DFT results

At the GGA-PBEsol level, MgNbNi2 (No. 225) shows an incompressibility of 161 GPa.
According to HSE, AsSeSn (No. 52) (constrained to the GeAsSe lattice) has a calculated Eg^dir of 1.902 eV.
At the PET-OMAD-S (machine-learned potential) level, ordered Hg0.2Cd0.8Se (No. 82) shows an incompressibility of 51 GPa.
According to HSEsol, MgMn2SeTe2 (No. 71) (remark: not the ground state) has a net spin moment of 1.7 Bohr magnetons per atom.
At the r2SCAN+D3(BJ) level, SnO (stannous oxide) (No. 31) (under biaxial strain of -1.5% in the (100) plane) shows a volume per atom of 19 Å³ per atom. As measured, unstrained SnO (P4/nmm) has a volume of 18.13 Å³/atom (296 K, diffraction).
According to HSE, Na2ZnBr2I2 (P1) has a Debye characteristic temperature from elastic data of 88.18 K.
According to GGA-PBEsol, Zr4CdC2As (P-6m2) has a calculated band-gap energy of 0.0 eV.
At the rMGGAC level, CaO2 (I4/mmm) shows a calculated Eg^dir of 3.979 eV.
At the SevenNet-0 (machine-learned potential) level, Mo8Pd (No. 139) shows a volume per atom of 16 Å³ per atom.
At the SCAN level, Al2Ga4InP7 (No. 160) shows a calculated band-gap energy of 1.5 eV.
At the AM05 level, HfO8Sn3 (No. 12) shows a harmonic average of the effective mass of holes over crystal directions of 1.594 m0.
At the GGA-PBEsol level, KLaZrSnO6 (I-4) shows a volume per atom of 13 Å³ per atom.
At the GGA-PBEsol level, C4Hf2SiZr (No. 156) (P3m1 ordering, 30% unlike pairs) shows a volume per atom of 14 Å³ per atom.
According to HSE, Hf4InRu5 (No. 123) (remark: without LO-TO splitting) has a maximum zone-center phonon frequency (no LO-TO splitting) of 235 1/cm.
At the MS-PBEl level, ClLaNb2NiO7 (No. 123) (remark: doubtful: the run may have ended in a false, metastable or unconverged electronic or spin state) shows a net spin moment of 0.0 Bohr magnetons per atom.
At the r²SCAN level, AuCuF6 (No. 148) shows a ΔEf of -1.3 eV atom⁻¹.
At the rVV10 level, C28H24N2O4S4 (No. 2) (2 GPa) (remark: doubtful: the cell isn't fully relaxed) shows a harmonic average of the effective mass of holes over crystal directions of 7.490 m0.
According to LDA, GaSc3 (No. 139) has a calculated band-gap energy of 0.0 eV.
At the GGA-PBEsol level, Nb6WSi (Pm-3) (on the lattice of V6WSi) shows a νH of 0.355, a polycrystalline longitudinal sound velocity of 7.464 km/s, a S-wave velocity of the polycrystalline material of 3.535 km/s and a Debye characteristic temperature from elastic data of 500.9 K.
At the HSE level, InGa5AsSb5 (P3m1) (+1.2% uniaxial strain along [0001]) shows a calculated band-gap energy of 0.5 eV.
At the GGA-PBEsol level, CuPo (No. 216) (remark: without LO-TO splitting) shows a maximum zone-center phonon frequency (no LO-TO splitting) of 171 1/cm.
At the HSEsol level, Hg3S5SeZn3 (No. 1) shows a calculated Eg^dir of 1.426 eV.
According to GGA-PBEsol, CaSn2Te3 (No. 164) (under biaxial strain of -1% in the (0001) plane) has a volume per atom of 31 Å³ per atom.
According to r²SCAN, Pb2SnS3 (Pmmn) has a ΔEf of -0.6 eV atom⁻¹.
At the SCAN level, Pd8Rh (No. 139) (under biaxial strain of +2.25% in the (001) plane) shows a near-Fermi-level density of states (DOS, window half-width ≈ 0.2 eV) of 2.061 states/eV per atom.
At the GGA-PBEsol level, NaZrPO5 (C2/c) shows a ΔEf of -2.8 eV atom⁻¹.
At the r²SCAN level, CoO6Pb2Te (No. 148) shows a maximum spin magnetic moment on a single atom of 2.695 Bohr magnetons. In the lab, CoO6Pb2Te (monoclinic ordered double perovskite, P21/c) shows an ordered moment of 2.43 μB (for Co, 5 K, neutron powder diffraction).
At the HSE level, Cl4LiLu (No. 88) (under biaxial strain of +2.4% in the (100) plane) shows a calculated band-gap energy of 6.2 eV.
At the PBEsol+SOC level, RbLiIrF6 (P312) shows a maximum spin magnetic moment on a single atom of 0.288 Bohr magnetons and a maximum magnitude of the site-projected orbital moment of 0.435 Bohr magnetons.
According to HSE03, Fe3Ni7 (No. 12) (under biaxial strain of +1.5% in the (001) plane) has a near-Fermi-level density of states (DOS, window half-width ≈ 0.2 eV) of 0.219 states/eV per atom, a spin polarization near the Fermi level of 2.53 % and a maximum spin magnetic moment on a single atom of 3.490 Bohr magnetons.
According to MACE-MPA-0 (machine-learned potential), Cl3CsTa (No. 194) (remark: without LO-TO splitting) has a maximum zone-center phonon frequency (no LO-TO splitting) of 265 1/cm.
At the GGA-PBEsol level, B4NbZr2 (No. 71) (constrained to the Ti2NbB4 lattice) shows a near-Fermi-level density of states (DOS, window half-width ≈ 0.2 eV) of 0.334 states/eV per atom.